First-principles data

| compound | space group | system | method | calculated smallest direct gap [eV] | measured |
|---|---|---|---|---|---|
| YNbO$_{4}$ | Cmmm | pressure: 7.5 GPa | PBE0@PBE | 5.213 | YNbO4 (monoclinic fergusonite, C2/c) at ambient pressure: band gap = 4.55 eV (powder, UV-vis diffuse reflectance) |
| TiSi$_{3}$O$_{8}$ | Cmmm | -2.4% isotropic strain within the (100) plane | DFT (PBEsol) | 1.933 | - |
| Al3P2As | C222 | +2.4% biaxial strain in the (001) plane | GLLB-SC | 2.285 | - |
| GeSb$_{2}$Te$_{4}$ | R3m | - | DFT-LDA | 0.198 | - |